Calculated properties

PBEsol run on Hf4ZrTa5Si6 (P3), +1.2% biaxial strain in the (0001) plane finished: strain perpendicular to the (0001) plane = -0.525 %
HSE06@PBE run on rhombohedral AlGaO₃ (R3c, no. 161), (11-20) biaxial strain, ε = -2% finished: theoretical bandgap = 5.90 eV; vs experiment: AlGaO3 (alloy, R-3c): band gap = 6.45 eV (film, XPS energy-loss onset)
PBE run on cubic PtSiZr (F-43m, no. 216), (001) biaxial strain, ε = -1.5% finished: theoretical bandgap = 1.26 eV
r²SCAN run on hexagonal Au₂Sr (P6/mmm, no. 191) finished: lowest optical-branch frequency at the BZ center (negative for an imaginary mode) = 49.84 cm-1
PBEsol run on tetragonal Pb₃S₂Se (I4/mmm, no. 139) (remark: without LO-TO splitting) finished: highest Γ-point phonon frequency = 185 cm-1
r²SCAN run on orthorhombic GaIn₂Se₃ (Immm, no. 71), lattice parameters set to In₂GaTe₃ values finished: average nearest-neighbor distance ⟨dNN⟩ = 2.942 Å, ⟨dNN⟩ (Se site, 6-fold coordination) = 3.068 Å
TPSS run on orthorhombic GeSiSn₂Te₈ (Pmmm, no. 47) finished: mean density of states in a window of roughly ±0.4 eV centred on EF = 0.725 states/eV per atom
PBE run on cubic BrMoTe (F-43m, no. 216) finished: formation energy from the elements = -0.33 eV atom⁻¹
r²SCAN run on orthorhombic Ag₂InSn (Cmmm, no. 65) finished: mean carrier speed at the Fermi energy = 11.97 10⁵ m/s
PBE run on orthorhombic LiRh₃ (Imm2, no. 44) finished: mean density of states in a window of roughly ±0.2 eV centred on EF = 0.908 states/eV per atom, mean carrier speed at the Fermi energy = 4.009 10⁵ m/s
PBEsol+D3 run on δ-AlHO₂ (Pnnm, no. 58) (remark: doubtful: it includes the strain energy of another functional's geometry) finished: total energy with respect to the Pnma structure = -2.03 meV per atom
PBEsol run on NiTi2 (Fm-3m) finished: density = 5.355 g/cm3, average nearest-neighbor distance ⟨dNN⟩ = 2.496 Å, length of lattice vector a = 5.765 Å, ⟨dNN⟩ (Ti site, 4-fold coordination) = 2.496 Å
SevenNet-0+D3(BJ) (machine-learned potential) run on monoclinic Bi₂NaO₄Rb (C2, no. 5) (remark: doubtful: it relaxed to a cell whose proportions differ from the given one's by over 8%; without LO-TO splitting) finished: highest Γ-point phonon frequency = 516 cm-1
LDA run on tetragonal Co₂Fe₅Ni₃ (P4/mmm, no. 123) finished: magnetic moment = 1.35 Bohr magnetons per atom
PBE+D3(BJ) run on hexagonal As₃B₂Sb (P-6m2, no. 187), (0001) biaxial strain, ε = -2% finished: length of lattice vector a = 3.373 Å, unit-cell edge length c = 24.11 Å, density = 5.148 g/cm3, strain perpendicular to the (0001) plane = -0.807 %
PET-OMAD-S (machine-learned potential) run on trigonal AlInSb₂ (P3m1, no. 156) (remark: without LO-TO splitting) finished: highest Γ-point phonon frequency = 296 cm-1